Computed values

compound  symmetry  case  method  remark  result  lab value
NiAs-type niobium monosulfide  P6$_3$/mmc  +1.5% (10$\bar{1}$0) biaxial strain  LAK  -  volume 17 Å³ per atom  unstrained NbS (P63/mmc): volume 15.42 Å³/atom (diffraction)
PbAs$_2$O$_6$  P$\bar{3}$1m  -  PBEsol  -  lowest optical phonon at the zone centre (negative if imaginary) 84.69 cm⁻¹; mean lattice thermal conductivity at 300 K 7.198 W/(m K); lattice thermal conductivity across the c axis at 300 K 9.387 W/(m K); lattice thermal conductivity along the c axis at 300 K 2.818 W/(m K); mean lattice thermal conductivity at 300 K with a single isotope of each element 7.213 W/(m K)  -
Heusler Co2MnGa  Fm-3m  +2% biaxial strain in the (111) plane  WC  -  net magnetic moment 1.0 μB per atom  unstrained Co2MnGa (Fm-3m): saturation moment per atom 1.018 μB (single crystal, 5 K, SQUID magnetometry)
Au$_2$As  Fm$\bar{3}$m  -  HSE06  -  volume 20 Å³ per atom  -
Pd$_5$Mn  Cmmm  -  PBEsol  -  lowest optical phonon at the zone centre (negative if imaginary) 128.2 cm⁻¹  -
K$_6$O$_2$S  P$\bar{3}$1m  pressurized to 3 GPa  HSE06  -  volume 27 Å³ per atom  -
ordered KNa$_{0.5}$Li$_{0.5}$Te$_{0.5}$Se$_{0.5}$  I2$_1$2$_1$2$_1$  -  r2SCAN+D4  -  theoretical smallest direct gap 2.860 eV  -
MgLaAg2Al  I-4m2  -  PBEsol  without LO-TO splitting  highest zone-center phonon frequency 268 cm⁻¹  -
TiNiSb  P63mc  -  PBEsol  -  resistivity at 300 K 58 μΩ cm  -
AlBaNaH$_6$  F$\bar{4}$3m  -  r²SCAN  -  formation energy -0.4 eV per atom  -
BaSe$_2$Te  Cc  -  LDA  doubtful: it relaxed to a cell whose proportions differ from the given one's by over 8%  hole mass (harmonic mean over directions) 0.702 m_e  -
AcScTeO6  P312  -2% uniaxial strain along [0001]  HSE06  -  theoretical smallest direct gap 4.862 eV; energy relative to the unstrained cell 2.190 meV/atom; uniaxial stress, positive in tension -2.364 GPa  -
rock-salt indium nitride  Fm$\bar{3}$m  -  LDA  without LO-TO splitting  highest zone-center phonon frequency 288 cm⁻¹  InN (F-43m): highest zone-centre phonon 457 cm⁻¹ (film, Raman scattering)
InAu$_6$  P4/mmm  constrained to the Au$_6$Ag lattice  r²SCAN  -  resistivity at 300 K 12 μΩ cm  -
ThCaRb$_2$O$_4$  P2/m  +3.6% (010) biaxial strain  PBEsol  without LO-TO splitting  highest zone-center phonon frequency 502 cm⁻¹  -
δ-Ni$_3$Nb  -  under uniaxial strain of -2% in the [010] direction  PET-OMAD-S (machine-learned potential)  -  lowest optical phonon at the zone centre (negative if imaginary) 140.6 cm⁻¹  -
Al$_3$PAs$_2$  I$\bar{4}$m2  pressurized to 2 GPa  HSE06  -  theoretical smallest direct gap 2.515 eV  -
AlCu$_3$S$_4$  I$\bar{4}$2m  -  r²SCAN  -  lowest optical phonon at the zone centre (negative if imaginary) 96.28 cm⁻¹  -
coloradoite (mercury telluride)  -  pressurized to 2 GPa  PBEsol  -  bulk modulus 52 GPa  HgTe (F-43m) at ambient pressure: bulk modulus 42.3 GPa
ZnAsS$_3$  C2/m  -  HSE06+D3  -  theoretical smallest direct gap 2.910 eV  -
C54 titanium digermanide  -  +0.5% (001) biaxial strain  PET-MAD-S 1.6 (machine-learned potential)  without LO-TO splitting  highest zone-center phonon frequency 309 cm⁻¹  -
AlCu$_2$Sc$_3$  P4/mmm  -  HSE06  -  volume 18 Å³ per atom  -
Al$_2$RhBa  R$\bar{3}$m  -  PET-OMat-S (machine-learned potential)  -  formation energy -0.6 eV per atom  -
Zn$_3$Mg$_2$Ca  P4/mmm  -  optPBE-vdW  -  formation energy -0.2 eV per atom  -